At the HSE06 level, HfW2O8 (hafnium tungstate) (No. 15) shows a calculated min. direct gap of 4.86 eV.
According to HSE06, CF4 (perfluoromethane) (No. 217) has a calculated min. direct gap of 12.38 eV.
According to r²SCAN, LaMg2TaN4 (P3121) has a calculated min. direct gap of 3.09 eV.
According to HSE06, AgInMg2S4 (No. 65) has a calculated min. direct gap of 0.73 eV.
According to HSE06, Gd7O48ScW12 (No. 146) has a calculated min. direct gap of 6.19 eV, a D_calc of 4.42 g/cm^3 and a decomposition energy ΔEd (compound minus competing phases) of -18 meV/atom.
At the r2SCANh level, CaNb2O12SrTa2 (No. 13) shows a calculated min. direct gap of 5.09 eV, a calculated E_gap with SO coupling of 5.07 eV, a D_calc of 6.19 g/cm^3 and a decomposition energy ΔEd (compound minus competing phases) of 23 meV/atom.
At the HSE06 level, Ca2Ga2O5 (Pnma) shows a calculated min. direct gap of 4.05 eV, a D_calc of 4.57 g/cm^3 and a decomposition energy ΔEd (compound minus competing phases) of 24 meV/atom.
At the HSE06 level, SiC (carborundum) (No. 136) shows a calculated min. direct gap of 3.84 eV. Measurements on SiC (cubic, F-43m) find a smallest direct gap of 6.0 eV (300 K).
According to HSE06, La3N4Y (No. 217) has a calculated min. direct gap of 0.86 eV.
At the HSE06+D3 level, CdIn2P4Sn (No. 82) shows a calculated min. direct gap of 1.34 eV, a calculated E_gap with SO coupling of 1.31 eV, a D_calc of 4.93 g/cm^3 and a decomposition energy ΔEd (compound minus competing phases) of 7 meV/atom.
At the HSE06 level, Cd2GeTe4 (I-4) shows a calculated min. direct gap of 1.29 eV.
According to HSE06, InLiP2Zn (No. 115) has a calculated min. direct gap of 1.71 eV, a D_calc of 4.21 g/cm^3 and a decomposition energy ΔEd (compound minus competing phases) of 52 meV/atom.
According to HSE06, NO2F (nitryl fluoride) (No. 63) has a calculated min. direct gap of 6.71 eV.
According to r²SCAN, TlPO3 (P-421c) has a calculated min. direct gap of 3.93 eV.
According to HSE06, BaO5PdTb2 (No. 62) (remark: 4f levels left out) has a calculated min. direct gap of 3.46 eV.
At the HSE06+D3 level, BSe (boron monoselenide) (No. 160) shows a calculated min. direct gap of 3.87 eV, a D_calc of 4.82 g/cm^3 and a decomposition energy ΔEd (compound minus competing phases) of 27 meV/atom.
According to PBE0, HfZrO4 (Cmmm) has a calculated min. direct gap of 6.14 eV, a calculated E_gap with SO coupling of 6.14 eV, a D_calc of 7.29 g/cm^3 and a decomposition energy ΔEd (compound minus competing phases) of 43 meV/atom.
According to HSE06, Ca4F6O2 (No. 65) has a calculated min. direct gap of 4.45 eV.
At the HSE06 level, AgScTe2 (No. 156) shows a calculated min. direct gap of 1.84 eV, a D_calc of 5.77 g/cm^3 and a decomposition energy ΔEd (compound minus competing phases) of 28 meV/atom.
At the HSE06 level, CuF4V (No. 14) shows a calculated min. direct gap of 0.23 eV.
According to HSE06, LaTaON2 (lanthanum tantalum oxynitride) (No. 33) has a calculated min. direct gap of 2.09 eV. Experiment gives LaTaON2 (alloy, Imma) a band gap of 2.0 eV (optical measurement).
At the HSE06 level, B2PSb (No. 122) shows a calculated min. direct gap of 1.60 eV.
At the r²SCAN level, spinel cadmium aluminum sulfide shows a calculated min. direct gap of 3.02 eV. In the lab, CdAl2S4 (I-4) shows a band gap of 3.82 eV (single crystal, 295 K, transmittance and reflectance).
According to HSE06+D3, BiCdIO2 (No. 62) has a calculated min. direct gap of 2.97 eV, a D_calc of 7.10 g/cm^3 and a decomposition energy ΔEd (compound minus competing phases) of 33 meV/atom. In the lab, BiCdIO2 (alloy, I4/mmm) shows a band gap of 2.52 eV (nanostructure, optical absorption edge).
According to HSE06, TlCuHfSe3 (Cmcm) has a calculated min. direct gap of 1.28 eV.
According to HSE06, AlO6TeY (No. 163) has a calculated min. direct gap of 5.83 eV.
According to HSE06, Hf(SeO3)2 (hafnium(IV) selenite) (No. 147) has a calculated min. direct gap of 5.77 eV and a calculated E_gap with SO coupling of 5.19 eV.
At the HSE06 level, Gd8Mo5O48W7 (No. 1) shows a calculated min. direct gap of 5.73 eV.
At the HSE06 level, monoclinic wolframite scandium orthoniobate shows a calculated min. direct gap of 5.17 eV and a calculated E_gap with SO coupling of 5.13 eV. Experimentally, it has a band gap of 4.8 eV (monoclinic wolframite-type, powder, UV-vis diffuse reflectance).
According to HSE06, AlTe (aluminium monotelluride) (No. 194) has a calculated min. direct gap of 2.47 eV and a calculated E_gap with SO coupling of 1.39 eV.
According to r2SCAN+D4, Zr2TeO6 (P21/c) has a calculated min. direct gap of 3.77 eV.
At the r2SCANh level, AlRe3O12 (aluminium perrhenate) (No. 160) shows a calculated min. direct gap of 5.04 eV, a D_calc of 4.74 g/cm^3 and a decomposition energy ΔEd (compound minus competing phases) of 17 meV/atom.